First-principles data

At the r²SCAN+D3(BJ) level, Ba2InO3Br (space group P4/nmm) (-2% biaxial strain in the (001) plane) (remark: without LO-TO splitting) shows a top zone-centre optical mode of 582 cm⁻¹.
At the SevenNet-l3i5 (machine-learned potential) level, Hf2MnRh (space group P4/mmm) (remark: without LO-TO splitting) shows a top zone-centre optical mode of 193 cm⁻¹.
At the MACE-MPA-0 (machine-learned potential) level, Yb6NbO12 (space group R-3) (remark: without LO-TO splitting) shows a top zone-centre optical mode of 740 cm⁻¹.
According to r²SCAN+D4, magnesium gallate (MgGa<sub>2</sub>O<sub>4</sub>) (space group No. 63) (remark: without LO-TO splitting) has a top zone-centre optical mode of 728 cm⁻¹. In experiments on MgGa2O4 (alloy, Fd-3m), the highest zone-centre phonon is 752.2 cm⁻¹ (Raman).
According to DFT-r2SCAN, Heusler HfRu2Sn (space group Fm-3m) (remark: without LO-TO splitting) has a top zone-centre optical mode of 224 cm⁻¹.
According to DFT-PBEsol, Ag<sub>2</sub>CdGeSe<sub>2</sub>Te<sub>2</sub> (space group No. 5) (-0.5% uniaxial strain along [010]) (remark: without LO-TO splitting) has a top zone-centre optical mode of 248 cm⁻¹.
According to DFT-PBEsol, Be2Cd3S3Se2 (space group R3m) (remark: without LO-TO splitting) has a top zone-centre optical mode of 603 cm⁻¹.
According to DFT (LDA), CdPtNiPb (space group No. 216) (remark: without LO-TO splitting) has a top zone-centre optical mode of 146 cm⁻¹.